Simulation summary

With MACE-MPA-0 (machine-learned potential), we obtain for rhombohedral B$_2$NP [#160] (remark: without LO-TO splitting) a highest Γ-point phonon frequency of 767 1/cm.
With LDA, we obtain for monoclinic TaSbO$_5$ [#6] (+1.6% biaxial strain parallel to (100)) a hole effective mass (harmonic mean over directions) of 1.964 m0, a strain energy of 5.648 meV atom⁻¹ and an average in-plane stress (tensile positive) of 4.825 GPa.
With PET-OMAD-S (machine-learned potential), we obtain for tetragonal In$_6$AlAs$_7$ (indium aluminum arsenide) [#119] a G$_H$ of 26.18 GPa, a Hill-averaged Young's modulus of 67.83 GPa, a single-crystal elastic constant C11 of 97.37 GPa, a single-crystal elastic constant C12 of 25.08 GPa, a single-crystal elastic constant C13 of 43.82 GPa and a single-crystal elastic constant C33 of 76.57 GPa.
Calculations on trigonal ReS3SeV [P3m1, no. 156] (fixed SnReS3Se cell) with HSE06 yield a magnetic moment per atom of 0.20 μB/atom.
Calculations on rhombohedral Mg$_4$SnO$_5$ (magnesium tin oxide) [#166] with MACE-MPA-0 (machine-learned potential) yield a mean atomic volume of 10.9 Å3/atom.
Calculations on TiSO5 [Pnma] (+1% uniaxial strain along [010]) with CHGNet 0.3.0 (machine-learned potential) yield a strain energy of 0.423 meV atom⁻¹ and a σ (uniaxial, tension positive) of 0.924 GPa.
Calculations on tetragonal SeMoO$_6$ [#123] with PET-MAD-S 1.6 (machine-learned potential) yield a G$_H$ of 129.8 GPa, a Hill-averaged Young's modulus of 308.8 GPa, a single-crystal elastic constant C11 of 497.9 GPa, a single-crystal elastic constant C12 of 14.90 GPa, a single-crystal elastic constant C13 of -2.02 GPa and a single-crystal elastic constant C33 of 476.4 GPa.
Calculations on a two-dimensional crystal of HfTaSe$_4$ (hafnium tantalum selenide) (biaxial in-plane strain ε = -1%) with WC yield an average DOS within approximately ±0.2 eV of the Fermi level of 0.347 states/eV per atom.
With PBEsol, we obtain for rhombohedral ordered AlP$_{0.375}$As$_{0.625}$ [#160] (+2% biaxial strain parallel to (0001)) a strain perpendicular to the (0001) plane of -1.056 %.
Experimentally, Ag3Sn (Pmmn) has a formation enthalpy of -18.8 kJ/mol (extrapolated from measurements at 327 to 427 K, at 298 K, by electromotive force measurements). Calculations on Ag3Sn [Fm-3m] with PBEsol yield an enthalpy of formation of -0.01 eV per atom.
With HSE06@PBE, we obtain for orthorhombic Rb$_2$PbO$_3$ (rubidium lead oxide) [#36] (-1% biaxial strain parallel to (001)) a theoretical E$_g$ of 2.66 eV.
Calculations on SnCd3Se3Te [Pmmm] with r²SCAN (remark: doubtful: it includes the strain energy of another functional's geometry) yield an enthalpy of formation of -0.50 eV per atom.